Calculations on Fe$_3$Pt [Pm$\bar{3}$n] (120° spin structure) with AM05 yield a density of states N(E) averaged over approximately E$_F$ ± 0.2 eV of 1.305 states/eV per atom, a maximum spin magnetic moment on a single atom of 2.498 μB and a ΔE vs. the FM-start solution of 165.9 meV per Fe atom. As measured, Fe3Pt (Pm-3m) has an ordered moment of 2.7 μB (for Fe). With r²SCAN, we obtain for cobalt digermanide (CoGe$_2$) [P4$_2$/mnm] ((001) plane strained biaxially by +1%) a density of states N(E) averaged over approximately E$_F$ ± 0.2 eV of 0.461 states/eV per atom, an E(ε) − E(0) of 1.902 meV/atom and a mean in-plane normal stress in the tension-positive convention of 1.925 GPa. Calculations on AgCu$_4$Pt$_3$ [Pmm2] with WC yield a density of states N(E) averaged over approximately E$_F$ ± 0.2 eV of 0.494 states/eV per atom. With LDA, we obtain for B$_2$PbSnTi$_4$ [P2/m] a density of states N(E) averaged over approximately E$_F$ ± 0.2 eV of 0.341 states/eV per atom. With PBEsol, we obtain for NiPW [P$\bar{6}$2m] (uniaxial strain ∥ [0001]: -1.2%) a density of states N(E) averaged over approximately E$_F$ ± 0.2 eV of 0.684 states/eV per atom, an E(ε) − E(0) of 1.233 meV/atom and an applied uniaxial stress (σ > 0 for tension) of -2.606 GPa. With r²SCAN, we obtain for Al$_3$In$_2$N$_3$P$_2$ [R3m] (uniaxial strain ∥ [0001]: -3%) a density of states N(E) averaged over approximately E$_F$ ± 0.2 eV of 0.058 states/eV per atom, an E(ε) − E(0) of 11.12 meV/atom and an applied uniaxial stress (σ > 0 for tension) of -7.175 GPa. Calculations on CaCuSb$_2$ [P4/nmm] with PBEsol yield a density of states N(E) averaged over approximately E$_F$ ± 0.2 eV of 0.426 states/eV per atom. Calculations on Zr3Rh2Ga4 [P-6] (at 16 GPa) with r2SCAN+SOC yield a density of states N(E) averaged over approximately E$_F$ ± 0.2 eV of 0.266 states/eV per atom.